Simulation summary

Calculations on ScTaAu8 [P4/m] with MACE-MPA-0 (machine-learned potential) yield a formation energy from the elements of -0.3 eV per atom.
Calculations on HfTi4Te10 [P-3m1, no. 164] with optB88-vdW yield a DOS within ~0.4 eV of EF of 0.499 states/eV per atom.
With SevenNet-l3i5 (machine-learned potential), we obtain for a magnesium-for-tantalum substitution (Mg_Ta) in TaV2 Laves phase [Fd-3m, no. 227] (1 out of 8) a substitutional energy of 1.6 eV.
With HSE06, we obtain for a bromine-for-tellurium substitution (Br_Te) (site 3 of 3) in GeBi4STe6 [P-3m1, no. 164] (1 out of 18) a calculated largest Eg near the Fermi energy of 0.747 eV and a calculated electronic gap between occupied and empty levels of 0.000 eV.
Calculations on the Ti4GaSn(11-20) surface [P-6m2, no. 187] (9.2-Å-thick slab) with rev-vdW-DF2 (remark: doubtful: it includes the strain energy of another functional's geometry) yield a surface formation energy of 1.6 J m⁻².
Calculations on the (11-20) surface of Co3CuAl2 [P3m1] (7.8 Å film) with PBEsol yield a work function φ of 4.3 eV.
With PBEsol, we obtain for a manganese-for-cobalt substitution (Mn_Co) (site 2 of 9) in Ru4IrCo9 [P3m1, no. 156] (x_Mn = 11.1%) a unit cell dimension a of 2.589 Å, a cell parameter along the c axis of 28.01 Å, a mean distance between the dopant and its 12 nearest neighbours of 2.490 Å and a ΔV_atom/V_atom of -0.525 %.
With r2SCAN, we obtain for a (001)-oriented film of Ca4LaSe5 (t_film ≈ 15 Å, surface ∥ parent {100}_cubic) a DOS within ~0.2 eV of EF of 0.154 states/eV per atom.
Calculations on a lead-for-sodium substitution (Pb_Na) in KNaTa2O6 [Fm-3m, no. 225] (1 out of 4) with rSCAN (remark: doubtful: it includes the strain energy of another functional's geometry) yield a substitutional energy of 2.3 eV.
Calculations on a (010) film of La6Ag5Al (about 8 Å thick ({110} on the underlying cubic axes), with Zn for the outermost Ag) with HLE17 yield a work function φ of 3.1 eV.
Calculations on a neutral scandium-on-silver antisite defect (Sc_Ag) in ScAgSe2 [R3m, no. 160] (supercell size: 28 atoms) with LDA yield a calculated largest Eg near the Fermi energy of 0.908 eV and a calculated electronic gap between occupied and empty levels of 0.000 eV.
With HSE06, we obtain for a neutral copper-on-tin antisite defect (Cu_Sn) (site 1 of 3) in Au2Cu3InSn6 [P-3m1, no. 164] (supercell size: 36 atoms) a DOS within ~0.4 eV of EF of 0.326 states/eV per atom.
Experiment gives V3S4 (P63/m) a = 9.118, c = 3.304 Å (295 K, diffraction). With r2SCAN, we obtain for V3S4 [P63/m] a unit cell dimension a of 9.089 Å and a cell parameter along the c axis of 3.234 Å.
Calculations on Ag substituting for Bi in Ti6ZnBi [P-6m2] (1 in 6) with PBEsol yield a substitutional energy of 0.8 eV.
Calculations on Ag substituting for V in A15 V3Au [Pm-3n] (1 in 24) with r2SCAN yield a DOS within ~0.4 eV of EF of 1.215 states/eV per atom.
With r²SCAN+rVV10, we obtain for the (100) surface of PbSe2 [I4/mcm] (12.8 Å film) a calculated band gap Eg of 0.2 eV.
Calculations on the VMn2As(110) surface [Fm-3m, no. 225] (4.0-Å-thick slab) with PET-OMat-S (machine-learned potential) yield a surface formation energy of 1.5 J m⁻².
Calculations on Al substituting for Ge (next to 2 Ge, 7 Si, 3 Ti and 2 Zr) in ZrTi3Ge3Si5 [P2] (1 in 9) with PBEsol yield a substitutional energy of 0.4 eV.
With OFR2, we obtain for Ge4SSe2Te [Pm, no. 6] (remark: doubtful: it includes the strain energy of another functional's geometry) a formation energy from the elements of -0.2 eV per atom.
With PBEsol, we obtain for Sb substituting for S (site 1 of 4) in Hg3Zn3S4Se2 [Pmm2] (1 in 8) (remark: doubtful) a total spin moment ms of the cell of 0.476 μB and a maximum local spin moment of 0.097 μB.
With r2SCAN, we obtain for the Ti5GeSb2(101) surface [I4/mcm, no. 140] (6.9-Å-thick slab) a DOS within ~0.2 eV of EF of 1.125 states/eV per atom.
Calculations on In5Ga3P4As4 [Cm] with PBEsol yield a V/N of 25 Å3/atom.
Calculations on the (100) surface of Pd4Au5 [I4/mmm] (8.5 Å film) with HSE06 yield a calculated band gap Eg of 0.0 eV.
Calculations on Fe substituting for Pt in Pt2Sn3 [P63/mmc] (8.33% Fe) with PBEsol+DMFT yield a long-time d-shell moment in the paramagnet (maximum over sites) of 1.119 μB and a max. instantaneous d moment of 1.981 μB.
Calculations on Nb8Co [I4/mmm, no. 139] with HSE06 yield a DOS within ~0.2 eV of EF of 0.698 states/eV per atom.
Calculations on the Tl2MnSnCl6(11-20) surface [R-3, no. 148] (14.8-Å-thick slab) with HSE12 (remark: not the ground state) yield a calculated band gap Eg of 3.8 eV.
With r2SCAN, we obtain for the MgMnZn6(010) surface [Amm2, no. 38] (4.1-Å-thick slab) (remark: doubtful) a work function φ of 4.2 eV.
With BLYP, we obtain for the RuGeSi(001) surface [P4/nmm, no. 129] (10.7-Å-thick slab) (remark: doubtful) a work function φ of 4.0 eV.
Calculations on Sr2LaMg3Pd6Hg3 [F222] with SevenNet-0 (machine-learned potential) yield a formation energy from the elements of -0.6 eV per atom.
With r²SCAN+SOC, we obtain for a neutral aluminum-on-titanium antisite defect (Al_Ti) in TiPd4Al3 [R-3m, no. 166] (supercell size: 32 atoms) a DOS within ~0.4 eV of EF of 0.461 states/eV per atom.
With r²SCAN+D3(BJ), we obtain for the In5P3Sb2(100) surface [C2, no. 5] (9.7-Å-thick slab) a calculated band gap Eg of 1.2 eV.
Calculations on a neutral Mo vacancy (6-fold site) in Mo2V2S7Te [P3m1] (36-atom cell) with rVV10 yield a DOS within ~0.4 eV of EF of 0.463 states/eV per atom, a spin polarization P close to the Fermi level of -20.06 %, a total spin moment ms of the cell of 5.166 μB and a maximum local spin moment of 0.839 μB.